First-principles data

1. rhombohedral ordered Ir3Te0.5S1.5 [#146]: PET-OMAD-S (machine-learned potential) (remark: doubtful: the cell and its end members may not have kept one structure) energy of mixing from Ir3Te2 and Ir3S2 in the R32 structure 29.85 meV/atom
2. (11-20) rhombohedral BaOsF6 surface [#166], thickness t = 3.8 Å: r²SCAN magnetic moment 0.25 μB/atom
3. BaHg2 [Imma]: WC density of states within about 0.2 eV of the Fermi level 0.522 states/eV per atom
4. Hf4S2Se5Te [Pm], O substituting for Se (site 5 of 5), 1 in 10: GW (G₀W₀@r2SCAN) theoretical widest gap near the Fermi level 0.670 eV, theoretical gap between filled and empty levels 0.670 eV
5. monoclinic FeF2 (ferrous fluoride) [#12], (100) facet, thickness t = 7.7 Å: HSE03 (remark: not the ground state) largest spin moment on one atom 3.627 μB
6. orthorhombic CaCu2O3 [#59], point defect Rh(Cu), x_Rh = 25%: rev-vdW-DF2 density of states within about 0.4 eV of the Fermi level 0.428 states/eV per atom
7. KPrS2 [R-3m], Bi substituting for Pr, 1 in 7: rMS-RPBEl (remark: doubtful: the cells may be in different spin or electronic states, so their differences needn't come from the stated change) density of states within about 0.4 eV of the Fermi level 0.330 states/eV per atom
8. monoclinic NbSn2PtS8 [#10]: PET-OMat-S (machine-learned potential) (remark: doubtful: it includes the strain energy of another functional's geometry) formation energy -0.46 eV/atom
9. SrLaAsS [R3m], (11-20) surface, 4.3 Å film: SCAN ionization potential 3.94 eV
10. monoclinic Au7Ag5 [#12]: r²SCAN (remark: doubtful) density of states within about 0.4 eV of the Fermi level 0.237 states/eV per atom
11. tetragonal Zr3Te2 [#139], point defect V(Zr)^{0} (13-fold site), 25 atoms per supercell: mBEEF density of states within about 0.4 eV of the Fermi level 0.720 states/eV per atom
12. Hf2Zn [I4/mmm]: OFR2 density of states within about 0.2 eV of the Fermi level 0.702 states/eV per atom, mean Fermi velocity 3.973 10⁵ m/s
13. tetragonal Y2MnPt3Si4 [#115], point defect Si(Pt)^{0} (4-fold site), 30 atoms per supercell: PBEsol+DMFT largest lasting moment of a d shell in the paramagnet 2.612 μB, largest instantaneous moment of a d shell 3.001 μB
14. tetragonal MgSc2Ni [#123], point defect Zn(Mg), sublattice concentration 1/8: r²SCAN density of states within about 0.4 eV of the Fermi level 0.702 states/eV per atom
15. hexagonal Ca6AuSb2 [#189]: HSE (remark: doubtful: the k-mesh, or the interpolation on it, may be too coarse) density of states within about 0.2 eV of the Fermi level 0.165 states/eV per atom
16. tetragonal LaZrSi [#129]: r²SCAN density of states within about 0.2 eV of the Fermi level 1.223 states/eV per atom
17. tetragonal Ti2CuH2 [#139]: AM05 density of states within about 0.4 eV of the Fermi level 0.726 states/eV per atom
18. SrYAuSe3 [P21/m]: r²SCAN formation energy -1.71 eV/atom
19. (11-20) rhombohedral Ta2RuCoSi2 surface [#166], thickness t = 5.9 Å: r2SCAN+rVV10 work function 4.56 eV
20. CsSnS3, thin (110)-oriented layer, slab thickness of about 7 Å: WC theoretical band gap 2.00 eV
21. trigonal Sc4Ga2CN [#164], point defect N(Sc)^{0} (next to 3 C), 32-site supercell, all Δμ = 0 relative to the elemental phases: HSE (remark: doubtful: it includes the strain energy of another functional's geometry) formation energy 6.70 eV
22. orthorhombic Cu2GeTe3 (copper germanium telluride) [#44]: HSE12s density of states within about 0.4 eV of the Fermi level 0.088 states/eV per atom
23. monoclinic InAl7P5As3 [#8], point defect V(Al)^{0} (site 7 of 7), 32-site supercell, all Δμ = 0 relative to the elemental phases: r²SCAN (remark: doubtful: the cell, or its vacuum, may be too small for this result) formation energy 4.10 eV
24. LiFeSi2O6 [C2/c], (001) surface, 9.9 Å film: r2SCAN+rVV10 (remark: not the ground state) ionization potential 6.48 eV
25. orthorhombic LiCa4Sc3 [#65]: GGA-PBEsol mean distance from Li to its 8 nearest neighbours 3.372 Å
26. monoclinic HgZn6S5Se2 [#8], point defect As(S) (site 1 of 5), sublattice concentration 1/15: MACE-MPA-0 (machine-learned potential) substitution energy 1.80 eV
27. trigonal Ta2NbWCo8 [#156], point defect W(Ta)^{0} (next to 12 Co, 3 Ta and 1 W), 36-site supercell, all Δμ = 0 relative to the elemental phases: HSE (remark: doubtful: it includes the strain energy of another functional's geometry) formation energy 0.28 eV
28. trigonal Fe3Co2Ni3 [#156], point defect Mn(Fe) (site 1 of 3), x_Mn = 16.7%: optB86b-vdW density of states within about 0.4 eV of the Fermi level 1.311 states/eV per atom, spin polarisation near the Fermi level -20.07 %, net spin moment of the cell 19.36 μB, largest spin moment on one atom 2.302 μB
29. monoclinic CrPS3Te [#12], free-standing 2D crystal, 1 ML: rVV10 largest spin moment on one atom 2.729 μB
30. HgI2 [I41/amd]: HSE06+D3 lattice constant a 8.931 Å, lattice constant c 25.35 Å, density 5.971 g/cm³, mean distance to the nearest neighbour 2.816 Å, mean spacing of the layers 6.337 Å [lab value: a = 8.776, c = 24.732 Å (diffraction); HgI2 (α (red, tetragonal), P42/nmc): density 6.3 g/cm³]
31. Ag2Cu3Al5 [Cm], Pt substituting for Ag (12-fold site), 25% Pt: DFT-LDA density of states within about 0.4 eV of the Fermi level 0.240 states/eV per atom
32. LaAuCu2, thin (11-20)-oriented layer, thickness t ≈ 9 Å (ordered-cell indices), Zn substitution at the outermost Au sites: r²SCAN work function 3.67 eV